| formula | symmetry | case | theory | result | experimental value |
|---|---|---|---|---|---|
| Mn2S2Se | - | sheet | DFT-PBE | N(E) within ~0.2 eV of E$_{F}$ 0.468 states/eV per atom; largest atomic spin magnetic moment 3.768 μB | - |
| SnBeS2 | P-6m2 | - | rVV10 | E$_{form}$ -0.7 eV per atom | - |
| LaAlZrO$_{5}$ | No. 38 | external pressure of 6 GPa | DFT-r2SCAN | electron effective mass m* 0.65 mₑ | - |
| BaSnO$_{2}$ | No. 99 | - | optB88-vdW | mean atomic volume 19 Å³/atom | - |
| TiMo$_{2}$SnS$_{8}$ | No. 12 | +1.5% axial strain in the [100] direction | DFT-PBEsol | mean atomic volume 20 Å³/atom | - |
| alpha-Ta$_{2}$C | No. 164 | - | PET-OMat-S (machine-learned potential) | mean atomic volume 14 Å³/atom | volume 13.77 Å³/atom (293 K, diffraction) |
| chalcopyrite AgInSe$_{2}$ | - | - | DFT-PBE | wavenumber of the lowest-lying optical phonon at the Brillouin zone centre (negative if imaginary) 29.15 cm^-1 | - |
| Li$_{2}$AuIn | No. 216 | external pressure of 5 GPa | DFT-PBE | N(E) within ~0.2 eV of E$_{F}$ 0.289 states/eV per atom; Fermi-surface average of v$_{F}$ 10.98 10⁵ m/s | - |
| AgGaSeTe | R3m | on the lattice of InGaSeTe | r²SCAN+D3(BJ) | calculated energy gap 0.0 eV | - |
| P$_{2}$O$_{3}$ | No. 164 | - | DFT-PBEsol | calculated energy gap 0.0 eV | - |
| Ge$_{2}$ZrSnO$_{6}$ | No. 123 | external pressure of 8 GPa | DFT-r2SCAN | mean atomic volume 13 Å³/atom | - |
| Ba$_{2}$SnTiO$_{6}$ | No. 123 | +1% (110) biaxial strain | PET-OMat-S (machine-learned potential) | mean atomic volume 14 Å³/atom | - |